ordered W0.5Mo0.5 (Imma, orthorhombic), (001)-oriented surface, thickness t = 8.9 Å by LDA -> work function 4.98 eV
ZnSiO3 (zinc metasilicate) (C2/m, monoclinic) by PBEsol -> shear modulus (Hill average) 63.65 GPa, Young's modulus (Hill average) 170.8 GPa
Cu (copper) (Fm-3m, cubic), (111)-oriented surface, thickness t = 6.2 Å by RPBE -> surface energy 1.47 J/m2; vs observed: Cu (Fm-3m): mean surface energy = 1.67 J/m² (solid-vapour, used for boundary data at 1065 C)
TiVSi4 (P21/m) by PET-OMat-S (machine-learned potential) (remark: without LO-TO splitting) -> top optical phonon 447 cm-1
GaInNSb (R3m, rhombohedral), (11-20)-oriented surface, thickness t = 5.8 Å by PBEsol (remark: doubtful) -> density of states within about 0.2 eV of the Fermi level 0.144 states/eV per atom
CHfNNb (R3m, rhombohedral), (11-20)-oriented surface, thickness t = 4.7 Å by rev-vdW-DF2 (remark: doubtful) -> density of states within about 0.2 eV of the Fermi level 0.427 states/eV per atom
Al2RhRu (P4/mmm, tetragonal), (110)-oriented surface, thickness t = 8.5 Å by PBE -> work function 4.71 eV
AuCuLi4Sb2 (R3m, rhombohedral), (11-20)-oriented surface, thickness t = 4.5 Å by PBEsol -> mean distance to the nearest neighbour 2.592 Å, distance between the film's outermost nuclei 2.932 Å, shortest distance between two atoms 2.517 Å
B4N3P (R-3m, rhombohedral), 2D slab, 2L by PBE+D3 -> theoretical smallest direct gap 3.123 eV
GeNiPtSi (P21/m, monoclinic) by PET-OMat-S (machine-learned potential) -> energy of formation -0.47 eV/atom
ordered InAs0.5Sb0.5 (Cm, monoclinic), (010)-oriented surface, thickness t = 11.4 Å by PBEsol -> theoretical band gap 0.00 eV; vs observed: InAs0.5Sb0.5 (alloy, zinc blende, F-43m): band gap = 0.11 eV (film, 5 K, magneto-infrared transmission)
GaAlN2 (P3m1), (11-20) surface, 6.3 Å film by HSE06@PBE -> electron affinity 3.20 eV
MoNa4O8W (F-43m, cubic) by PET-OMat-S (machine-learned potential) -> shear modulus (Hill average) 28.51 GPa, Young's modulus (Hill average) 72.25 GPa, highest zone-centre vibration of the computed cell 880.6 cm⁻¹, energy of mixing from Na2WO4 and Na2MoO4 in the Fd-3m structure 0.050 meV/atom, Poisson's ratio (Hill average) 0.267, longitudinal speed of sound in a polycrystal 4.619 km/s
Sn3MgO4 (P-1) by r2SCAN -> hole mass (harmonic mean over directions) 1.046 m_e
BiInSb4Se6Te3, 2D slab by PBE+D3(BJ) (remark: doubtful: it includes the strain energy of another functional's geometry) -> energy of mixing from Bi2Sb4Se6Te3 and In2Sb4Se6Te3 as such sheets 2.752 meV/atom
P4Sr3 (Fdd2, orthorhombic), (010)-oriented surface, thickness t = 8.6 Å by PBE -> electron affinity 2.12 eV